Q: What does BLYP give for cubic Rb<sub>2</sub>NaFeF<sub>6</sub> [Fm-3m] (remark: without LO-TO splitting)?
A: The highest zone-center phonon is 478 cm-1.

When unstrained Ge (4-layer polytype, P63/mmc) is measured, the highest zone-centre phonon is 299 cm⁻¹ (powder, Raman).
Task: estimate the DFT (PBE) result for 2H-Ge (ε<sub>biax</sub> = +1.5% in the (0001) plane, all other strains zero) (remark: doubtful; without LO-TO splitting).
Answer: highest zone-center phonon 274 cm-1